First-principles data

GeZnO<sub>2</sub> in P4mm, tetragonal / rev-vdW-DF2 (remark: without LO-TO splitting) / highest zone-center phonon: 561 cm-1
ordered Cd<sub>0.5</sub>Zn<sub>0.5</sub>Se in P-4m2, tetragonal, lattice parameters set to CdZnS<sub>2</sub> values / PBE (remark: without LO-TO splitting) / highest zone-center phonon: 251 cm-1
Ir<sub>3</sub>Al in Pm-3m, cubic / MACE-MPA-0 (machine-learned potential) (remark: without LO-TO splitting) / highest zone-center phonon: 206 cm-1
BiTeCl in P6<sub>3</sub>mc, hexagonal / r²SCAN+D3(BJ) (remark: without LO-TO splitting) / highest zone-center phonon: 196 cm-1
NiAs-type MoN in P6<sub>3</sub>/mmc, hexagonal, under 10 GPa / PET-OMat-S (machine-learned potential) (remark: without LO-TO splitting) / highest zone-center phonon: 591 cm-1
MoS<sub>2</sub>, sheet, uniaxial strain ε<sub>yy</sub> = +0.8%, y in-plane and ⊥ shortest lattice vector / LDA (remark: without LO-TO splitting) / highest zone-center phonon: 475 cm-1
B2 MgAu in Pm-3m, -1.5% biaxial strain in the (111) plane / EAM (force field) (remark: without LO-TO splitting) / highest zone-center phonon: 276 cm-1
Mg3Al2O6 in R3m / SevenNet-l3i5 (machine-learned potential) (remark: without LO-TO splitting) / highest zone-center phonon: 703 cm-1
CsCl-type PdAl, (110) plane strained biaxially by +0.5% / PBEsol (remark: without LO-TO splitting) / highest zone-center phonon: 241 cm-1
SnSe, sheet, both in-plane lattice constants changed by +1.2% / LDA (remark: without LO-TO splitting) / highest zone-center phonon: 203 cm-1
CaCdF<sub>4</sub> in P4/mmm, tetragonal, (100) plane strained biaxially by +0.8% / PBE (remark: without LO-TO splitting) / highest zone-center phonon: 371 cm-1
YSc<sub>4</sub>N<sub>5</sub> in I4/mmm, tetragonal / r2SCAN (remark: without LO-TO splitting) / highest zone-center phonon: 664 cm-1
MoCSi in I4mm, tetragonal / PET-OMAD-S (machine-learned potential) (remark: without LO-TO splitting) / highest zone-center phonon: 494 cm-1
GeSSe in P3m1, trigonal / PBE+D3(BJ) (remark: without LO-TO splitting) / highest zone-center phonon: 348 cm-1
ordered LiCl<sub>0.5</sub>I<sub>0.5</sub> in P4mm, tetragonal / MACE-MPA-0+D3(BJ) (machine-learned potential) (remark: without LO-TO splitting) / highest zone-center phonon: 368 cm-1
Co2GeSi in P4/mmm / PET-OMat-S (machine-learned potential) (remark: without LO-TO splitting) / highest zone-center phonon: 343 cm-1
ordered Si<sub>0.5</sub>Sn<sub>0.5</sub> in P6<sub>3</sub>mc, hexagonal, +2% [1-100] uniaxial strain / PBE (remark: without LO-TO splitting) / highest zone-center phonon: 330 cm-1
Li<sub>6</sub>O<sub>2</sub>ClBr in P4/mmm, tetragonal / LDA (remark: without LO-TO splitting) / highest zone-center phonon: 598 cm-1
CeNi<sub>4</sub>Cd in F-43m, cubic, under uniaxial strain of +1.5% in the [001] direction, other dimensions fixed / PBE (remark: without LO-TO splitting) / highest zone-center phonon: 272 cm-1
GeBi2S2Te2, sheet / PET-OMat-S (machine-learned potential) (remark: without LO-TO splitting) / highest zone-center phonon: 225 cm-1
α-NaAlO<sub>2</sub>, +1% [1-100] uniaxial strain / PBE (remark: without LO-TO splitting) / highest zone-center phonon: 647 cm-1
La<sub>2</sub>CoNiS<sub>6</sub> in R-3, rhombohedral / MACE-MPA-0 (machine-learned potential) (remark: without LO-TO splitting) / highest zone-center phonon: 276 cm-1
CaPd<sub>2</sub>As<sub>2</sub> in I4/mmm, tetragonal / PET-OMat-S (machine-learned potential) (remark: without LO-TO splitting) / highest zone-center phonon: 229 cm-1
ordered AlAs<sub>0.5</sub>Sb<sub>0.5</sub> in R3m, rhombohedral, +1.5% (0001) biaxial strain, out-of-plane dimension fixed / PET-OMat-S (machine-learned potential) (remark: without LO-TO splitting) / highest zone-center phonon: 340 cm-1
PbFCl-type BaFCl / PET-OMat-S (machine-learned potential) (remark: without LO-TO splitting) / highest zone-center phonon: 270 cm-1
Sr<sub>2</sub>ZrTiO<sub>6</sub> in Fm-3m, cubic / r²SCAN+rVV10 (remark: without LO-TO splitting) / highest zone-center phonon: 863 cm-1
ordered Ga<sub>0.75</sub>Al<sub>0.25</sub>As in Amm2, orthorhombic / GFN1-xTB (tight binding) (remark: without LO-TO splitting) / highest zone-center phonon: 317 cm-1
Mg4STe3 in P-4m2 / PBE (remark: without LO-TO splitting) / highest zone-center phonon: 306 cm-1
B2 CoAl in Pm-3m, +1.5% uniaxial strain along [001] / PET-MAD-S 1.6 (machine-learned potential) (remark: without LO-TO splitting) / highest zone-center phonon: 349 cm-1
InGa<sub>2</sub>As<sub>3</sub> in Imm2, orthorhombic, (010) plane strained biaxially by +1% / GFN1-xTB (tight binding) (remark: without LO-TO splitting) / highest zone-center phonon: 249 cm-1
AlPtCu<sub>2</sub> in P2/m, monoclinic / PBE (remark: without LO-TO splitting) / highest zone-center phonon: 310 cm-1
2H-SnS<sub>2</sub> in P-3m1, trigonal, (0001) plane strained biaxially by -1.6% / PBE+D3(BJ) (remark: without LO-TO splitting) / highest zone-center phonon: 346 cm-1 [observed: unstrained SnS2 (P-3m1): highest zone-centre phonon = 339 cm⁻¹ (single crystal, room-temperature far-infrared reflectivity)]